trigonal VIn2Se4 (space group P-3m1, No. 164) | hybrid DFT (HSE06) | theoretical electronic band gap: 0.9 eV
Cd4ZnO5 (space group R3m) | hybrid DFT (HSE06) | theoretical electronic band gap: 1.1 eV [measured: Cd0.8Zn0.2O (alloy, Fm-3m): optical gap 2.52 eV (film, Optical gap)]
tetragonal Ag8Rh (space group I4/mmm, No. 139) | DFT (r2SCAN) | theoretical electronic band gap: 0.0 eV
monoclinic Pd3BaP2 (space group C2/m, No. 12) | HSE06 with spin-orbit coupling | theoretical electronic band gap: 0.0 eV
cubic Co3Mn5 (space group Im-3m, No. 229) | DFT (r2SCAN) | theoretical electronic band gap: 0.0 eV
tetragonal AuTlS2 (space group P4/mbm, No. 127) | hybrid DFT (HSE06) | theoretical electronic band gap: 0.6 eV
MgS (space group F-43m) | hybrid DFT (HSE06) | theoretical electronic band gap: 4.6 eV
hexagonal AlCa3Na3As4 (space group P63mc, No. 186) | hybrid DFT (HSE06) | theoretical electronic band gap: 1.6 eV
monoclinic As2Se3 (space group P21/c, No. 14) | an optimally tuned hybrid with spin-orbit coupling | theoretical electronic band gap: 2.1 eV [measured: band gap 2.1 eV (crystalline)]
tetragonal AgBaSeF (space group P4/nmm, No. 129) | hybrid DFT (HSE06) | theoretical electronic band gap: 2.3 eV
Cu2CdSiS4 (space group Pmn21) | hybrid DFT (HSE06) | theoretical electronic band gap: 2.4 eV [measured: band gap 2.45 eV (wurtz-stannite, 300 K, indirect)]
Bi2OSe2 (space group P4/nmm) | r2SCAN+rVV10 | theoretical electronic band gap: 1.0 eV
cubic PaCsO3 (space group Pm-3m, No. 221) | hybrid DFT (HSE06) | theoretical electronic band gap: 4.8 eV
tetragonal SnMgAg2Se4 (space group P-42m, No. 111) | DFT (r2SCAN) | theoretical electronic band gap: 0.4 eV
monoclinic Ru3Sr2O8 (space group C2/m, No. 12) | r2SCAN+U | theoretical electronic band gap: 1.6 eV
triclinic Cr8O21 (space group P-1, No. 2) | hybrid DFT (HSE06) | theoretical electronic band gap: 2.5 eV
W3O8 (space group Cmmm) | DFT (r2SCAN) | theoretical electronic band gap: 0.0 eV
triclinic P2Cl4 (space group P-1, No. 2) | hybrid DFT (HSE06) | theoretical electronic band gap: 3.3 eV
orthorhombic CuSbTe (space group Pbcn, No. 60) | hybrid DFT (HSE06) | theoretical electronic band gap: 0.5 eV
delafossite-type TaCuN2 | hybrid DFT (HSE06) | theoretical electronic band gap: 1.5 eV [measured: band gap 1.5 eV (delafossite, powder, diffuse reflectance)]
tetragonal Al2SiTe (space group I-42d, No. 122) | DFT (r2SCAN) | theoretical electronic band gap: 1.3 eV
Cu4TiS4 (space group I-42m) | r2SCAN+rVV10 | theoretical electronic band gap: 1.6 eV
K2ZrO3 (space group Pnma) | DFT (r2SCAN) | theoretical electronic band gap: 4.4 eV
cubic Bi4Au3La3 (space group I-43d, No. 220) | hybrid DFT (HSE06) | theoretical electronic band gap: 0.7 eV